DFT results

crystal	space group	case	functional	remark	result	experiment
CsRb₂BiF₆	R3	-	DFT (PBEsol)	-	ε(0) 7	-
Sr₂MgPbS₄	P2/m	-	DFT-LDA	-	mean atomic volume 24 Å^3/atom	-
ScTiRu	P6̄2m	-	HSE03	-	computed energy gap 0.0 eV	-
K₂GeSnBi₂	P3m1	-	HISS	-	mean atomic volume 36 Å^3/atom	-
silicon carbide (SiC)	C2/m	-2.4% strain applied along the [100] axis	GFN1-xTB (tight binding)	-	strain energy 7.362 meV atom⁻¹; σ (uniaxial, tension positive) -8.530 GPa	-
Fe₅As	Cmmm	-	r2SCAN meta-GGA	doubtful: it relaxed to a cell whose proportions differ from the given one's by over 8%; without LO-TO splitting	highest-frequency Γ mode without LO–TO splitting 290 cm-1	-
palladium diantimonide (PdSb₂)	Fm3̄m	-	SevenNet-l3i5 (machine-learned potential)	-	ΔE_f -0.2 eV/atom	-
ordered AlSb₀.₂₅As₀.₇₅	Pm3̄m	-	HSE06 hybrid DFT	doubtful: the cell and its end members may not have kept one structure	energy relative to the composition-weighted average of AlAs and AlSb in their Fm3̄m forms 56.09 meV atom⁻¹	-
Cd3PbSTe3	P3m1	-	DFT (PBEsol)	-	mean atomic volume 34 Å^3/atom	-
antifluorite dicalcium germanide	-	+0.75% biaxial strain parallel to (001)	r2SCAN meta-GGA	-	strain energy 0.888 meV atom⁻¹; average in-plane stress (tensile positive) 0.719 GPa	-
ZrNi₂B₂	I4/mmm	-	r2SCAN+rVV10	-	mean atomic volume 10 Å^3/atom	-
K₃La₃S₃Te₂Se	Cm	-	DFT (PBEsol)	doubtful	electron effective mass 0.65 m_e	-
La₂Zr₂O₅Te₂	I4/mmm	12 GPa	r2SCAN+rVV10	-	mean atomic volume 18 Å^3/atom	-
VCoSi	F4̄3m	+2.4% biaxial strain parallel to (001)	DFT-LDA	-	computed minimum direct energy gap 0.737 eV	-
FeGa	P6/mmm	-	HSE06 hybrid DFT	-	D(E) averaged from about 0.2 eV below to about 0.2 eV above E_F 0.317 states/eV per atom; electron spin polarization in an energy window around E_F -30.80 %; highest spin moment of any atom 2.757 μ_B	-
PdCd₂Au	Fmmm	-	AM05	-	mean atomic volume 17 Å^3/atom	-
CdBeZn₂O₄	I4̄2m	-	QSGW	-	computed energy gap 4.0 eV	-
La2Ru4SiGe3N2	Amm2	-	r2SCAN meta-GGA	-	calculated density 7.757 g cm⁻³; average nearest-neighbour interatomic distance 2.174 Å; cell length a 5.827 Å; b lattice parameter 5.818 Å; lattice parameter c 12.07 Å; mean Si NN distance 1.740 Å	-
Sn₃Si₂C	Cm	-	HSE06 hybrid DFT	-	mean atomic volume 22 Å^3/atom	-
K2SnHfTe3Se	Pm	-	mBJ	doubtful	electron effective mass 0.67 m_e	-
LaRuIrB₂	I4̄m2	-	r2SCAN+rVV10	-	mean atomic volume 16 Å^3/atom	-
InAu₂AsS₄	P1	4 GPa	DFT (PBEsol)	doubtful	b lattice parameter 5.965 Å; ΔV/V_0 -16.59 %	-
silicon-III	-	-1.6% biaxial strain parallel to (001)	vdW-DF2	-	computed energy gap 0.0 eV	unstrained Si (BC8, Ia-3): band gap = 0.03 eV (direct)
Nb2VMo	Fm-3m	-	rSCAN	-	mean atomic volume 16 Å^3/atom	-
CrMn2Ru	Fm-3m	on the lattice of CrMn2Ni	DFT (PBEsol)	doubtful	computed energy gap 0.0 eV	-
Ti₂TaMo₃	Cmmm	-1% strain applied along the [100] axis	r2SCAN+SOC	-	mean atomic volume 16 Å^3/atom	-
lutetium oxysulfide (Lu₂O₂S)	P3̄m1	lattice fixed to that of Sc₂O₂S	DD-RSH-CAM	-	computed minimum direct energy gap 5.182 eV	Lu2O2S (P-3m1): optical gap = 4.48 eV (at an unstated temperature, by diffuse reflectance, on a powder)
ScZrN	P6̄m2	-	AM05	-	mean atomic volume 15 Å^3/atom	-
BaSrAl₂Ga₂O₈	P3̄	-	DFT-LDA	-	average high-frequency dielectric constant 3.283; directionally averaged long-wavelength refractive index 1.812; optical anisotropy Δn (n_e − n_o) -0.048	-
Pb₃SSe₂	C2/c	-	WC	doubtful: it includes the strain energy of another functional's geometry	ΔE_f -0.6 eV/atom	-
Y2Rh3Zn	R-3m	-	HSE06 hybrid DFT	doubtful: it includes the strain energy of another functional's geometry	ΔE_f -0.9 eV/atom	-
Mg₃SnSe₄	P4/mmm	lattice fixed to that of Mg₃SnS₄	PET-OMat-S (machine-learned potential)	-	lowest zone-center optical phonon frequency (negative if imaginary) 42.55 cm-1	-